At the HSE level, Pb2TiHfO6 [P4mm] shows a calculated band gap of 2.94 eV.
At the HISS+SOC level, YHf2 [R-3m] shows a calculated band gap of 0.00 eV.
According to TPSS, L21 Co2MnGa (+2% biaxial strain parallel to (111)) has a calculated band gap of 0.00 eV. Measurements on unstrained Co2MnGa (L2_1 full Heusler, Fm-3m) find a band gap of 0 eV (metallic, no gap).
According to HSE03+SOC, Sn3GeO8 [C2/m] has a calculated band gap of 2.62 eV.
According to HSE, GeSn [P-6m2] has a calculated band gap of 0.00 eV.
At the GGA-PBEsol level, ordered SrAs0.25P2.75 [P1] shows a calculated band gap of 1.05 eV.
According to GW (G0W0 from r2SCAN), InGa2Al2N5 [Cm] has a calculated band gap of 2.89 eV.
According to GW (G0W0 from r2SCAN), Ag2CdSnSe4 [I-42m] has a calculated band gap of 0.51 eV.
At the TASK level, AsNS2F6 [C2/m] shows a calculated band gap of 3.06 eV.
At the GGA-PBEsol level, NbV3Fe4Sb4 [P-43m] shows a calculated band gap of 0.20 eV.
At the GGA-PBEsol level, LaHgS2 [Pmma] (cell parameters taken from LaAuS2) shows a calculated band gap of 0.00 eV.
At the DD-RSH-CAM level, FrCs3I4 [Cmmm] shows a calculated band gap of 6.50 eV.
According to r²SCAN, LaV2CoIr [Cmcm] has a calculated band gap of 0.00 eV.
According to GLLB-SC, GeSi5 [I-4m2] ([001] axis strained uniaxially by -0.8%) has a calculated band gap of 0.84 eV.
According to HSE, CdZn2SeTe2 [P2] has a calculated band gap of 1.02 eV.
According to HSEsol+SOC, tetragonal LiYO2 has a calculated band gap of 5.88 eV.
At the HSE level, Li3SO4F [P-43m] shows a calculated band gap of 8.40 eV.
At the HISS level, MnSn [P213] (cell parameters taken from MnGe) shows a calculated band gap of 0.00 eV.
According to evGW0@r2SCAN, TiAs2O6Cl2 [P-3] has a calculated band gap of 6.01 eV.
According to r2SCAN+D3(BJ)-ATM, BiAlPAs [R3m] has a calculated band gap of 0.00 eV.
At the HSE level, ZrSn3O8 [Cm] shows a calculated band gap of 3.85 eV.
At the HSE level, ErFe2Si2 [I4/mmm] (-2% biaxial strain parallel to (001)) shows a calculated band gap of 0.00 eV.
At the HSE level, YAlSn [P-6m2] (cell parameters taken from LaAlSn) shows a calculated band gap of 0.00 eV.
According to HSEsol, hcp Hf [P63/mmc] (+1% biaxial strain in the (10-10) plane, other dimensions held) has a calculated band gap of 0.00 eV. As measured, unstrained Hf (hcp, P63/mmc) has a band gap of 0 eV (a metal, no gap).